DFT results

[PET-MAD-S 1.6 (machine-learned potential)] RbAuH2 (No. 166) (remark: doubtful: it relaxed to a cell whose proportions differ from the given one's by over 8%): elastic constant C44 = 5.93 GPa, Poisson's ratio (Hill average) = 0.306, longitudinal speed of sound in a polycrystal = 1.938 km/s, transverse speed of sound in a polycrystal = 1.024 km/s, elastic Debye temperature = 118.4 K
[HISS] TiAgF6 (No. 2), +1% (001) biaxial strain: calculated band gap = 3.88 eV
[PET-OMAD-S (machine-learned potential)] CuAl3P2Se2 (P-4m2): volume = 20.8 Å³ per atom
[PET-MAD-S 1.6 (machine-learned potential)] Mg2Sn2P3As (C2), +0.75% biaxial strain in the (001) plane (remark: without LO-TO splitting): top optical phonon = 345 cm⁻¹
[BEEF-vdW] Ni2AuCd (No. 123), -0.5% strain applied along the [100] axis (remark: without LO-TO splitting): top optical phonon = 206 cm⁻¹
[DFT-HSE06] PbNb2O6 (No. 12), +3% (001) biaxial strain: longest distance from Pb to its first shell of neighbours = 2.571 Å, strain normal to the (001) plane = -2.718 %
[r2SCANh] BeHF (No. 24), -2% (100) biaxial strain: calculated band gap = 7.94 eV
[HISS] TaPt2Cu (I4/mmm): density of states within about 0.2 eV of the Fermi level = 0.097 states/eV per atom
[PET-OMat-S (machine-learned potential)] Hf5Cr (No. 65): shear modulus (Hill average) = 45.06 GPa, Young's modulus (Hill average) = 118.0 GPa, Poisson's ratio (Hill average) = 0.309, longitudinal speed of sound in a polycrystal = 3.579 km/s, transverse speed of sound in a polycrystal = 1.880 km/s, elastic Debye temperature = 228.7 K
[TASK] stannite-type CuMn2InSe4 (No. 121): largest spin moment on one atom = 4.431 μB
[BEEF-vdW] AgInS2 (No. 115): volume = 25.8 Å³ per atom [experimental value: AgInS2 (R-3m): volume = 19.76 Å³/atom (diffraction)]
[DFT-HSE06] L12 TiPt3, P = 4 GPa: lowest optical phonon at the zone centre (negative if imaginary) = 106.2 cm⁻¹